Calculated properties

compound, space group, case, theory, remark, calculated energy band gap [eV], experiment
Li6BiSb, Pmmn, 2 + 2 superlattice, evGW@r²SCAN, -, 1.15, -
AuAgSr2O4, C2/m, +1% biaxial strain in the (100) plane, DD-RSH-CAM, -, 2.33, -
LuInSe2, R3m, +1% biaxial strain in the (0001) plane, HISS, -, 1.27, -
ordered Hf0.5Ti0.5O2, I41md, -, HSE06, -, 3.97, "Hf0.5Ti0.5O2 (orthorhombic, Pbcn): optical gap 3.42 eV (nanostructure, nanocrystalline sputtered film, allowed indirect transition, optical transmission)"
CaSr3Ba2O6, C2/m, -, HSE06, -, 3.80, -
Sn2NiCuPd, P3m1, -, HISS, -, 0.00, -
GaAlBaSiSe6, P1, -, evGW0@r²SCAN, -, 3.69, -
ZrN, P-62m, +1.2% biaxial strain in the (0001) plane, HSE06, -, 0.00, "unstrained ZrN (phase not stated): band gap 0 eV (metallic, no gap)"
AlCdSbSe, R3m, -, MGGAC, -, 1.68, -
stannite ZnCu2GeTe4, -, -4.5% uniaxial strain along [110], LDA, -, 0.00, -
VNb3P4, P3m1, -, r2SCAN, -, 0.00, -
FeSi-type BeAu, -, -, HSE12, -, 0.00, "band gap 0 eV (a metal, no gap)"
PtNb2Ta2, Cm, +1.2% uniaxial strain along [010], HISS, -, 0.00, -
Ca2BaPAs, P4mm, on the lattice of BaCa2PSb, DD-r²SCANH, -, 2.40, -
BeBa3N2O, P4/mmm, -, r2SCAN, -, 0.78, -
Ge2Te2SSe, Cm, -, HSE06+D3(BJ), doubtful, 0.85, -
In5N4, R-3m, -, HSE06+D3(BJ), -, 0.00, -
MgCdHgZnSe4, Pm, -, HLE16, -, 1.75, -
ordered Ge0.25Si0.75, Cc, -, PBEsol, -, 0.00, -
Pd3Pt4Si, I4/mmm, -, rev-vdW-DF2, -, 0.00, -
SrAuSF, P4/nmm, -, DD-RSH-CAM, -, 2.00, -
Ru4NiCo3, Im-3m, on the lattice of Co3NiMn4, r2SCAN, -, 0.00, -
AuCuTe2, P3m1, -, PBEsol, -, 0.00, -
CrGeSTe, R-3m, -, BLYP, -, 0.00, -
BaSrNi2Si2, Imma, -, HSE06, -, 0.00, -
ordered CaS0.5Se0.5, P4/mmm, -1.5% biaxial strain in the (001) plane, HSE06, -, 3.14, -
CdO, P42/mnm, -, r2SCAN, -, 0.16, CdO (Fm-3m): optical gap 2.3 eV (undoped)
OsFrF6, R-3m, -, r²SCANh, -, 3.32, -
ZrTe, P4/nmm, "+2.4% biaxial strain in the (001) plane, other dimensions held", HSE06+D3(BJ), -, 0.00, -
ordered Cd0.2Zn0.8Se0.8Te0.2, Imm2, -, HSE06, -, 1.56, -
LaInO3, P63/mmc, -1.2% biaxial strain in the (0001) plane, M06, -, 3.99, -
ZrTiOSe, P-6m2, -, HISS, -, 0.00, -